Calculated properties

| formula | symmetry | system | measured | theory | remark | valence band maximum below the vacuum level [eV] |
|---|---|---|---|---|---|---|
| SrS2 | C2/c | (010) surface, 9.0 Å film | - | r²SCAN | - | 4.64 |
| MgGeO<sub>3</sub> ilmenite(10-11) surface | - | 4.1 Å thick film | - | TASK | - | 5.31 |
| InAl<sub>2</sub>NAs<sub>2</sub> | - | (11-20) film, film thickness ~8 Å, plane indexed on the ordered lattice, P replacing the outermost As atoms | - | HSE | doubtful: the k-points may have missed a band edge, or a crossing of bands | 5.83 |
| Y2CBr2 | R-3m | sheet, 1 layer | - | rVV10 | - | 5.76 |
| KCd<sub>2</sub>Zn<sub>2</sub>As<sub>3</sub>(11-20) surface | R-3m, No. 166 | 8.4 Å thick film | - | SG4 | - | 3.94 |
| ordered Cd<sub>0.5</sub>Hg<sub>0.5</sub>S(010) surface | Pmc2<sub>1</sub>, No. 26 | 21.5 Å thick film | - | HSE | - | 6.40 |
| ordered Mg<sub>0.6</sub>Hg<sub>0.4</sub>Se(100) surface | I-4m2, No. 119 | 4.3 Å thick film | - | BLYP+D3(BJ) | - | 5.36 |
| Cu<sub>2</sub>SnS<sub>3</sub>(010) surface | Fdd2, No. 43 | 11.4 Å thick film | Cu2SnS3 (Cc): ionisation energy = 5.18 eV (powder, photoemission yield spectroscopy) | r2SCAN+SOC | - | 5.00 |